anti-CdCl2-type Cs2O | HSE06@PBE | computed band gap 2.3 eV; vs measured: band gap 1.65 eV (powder, 4.2 K, optical absorption)